Computed values

[PBEsol] CaRuGe [P4/nmm, #129]: magnetization M = 0.00 μB per atom
[PBE] rock-salt KCl [Fm3̄m, #225]: atomic volume = 32.5 Å3/atom; vs lab value: volume 30.94 Å³/atom (diffraction)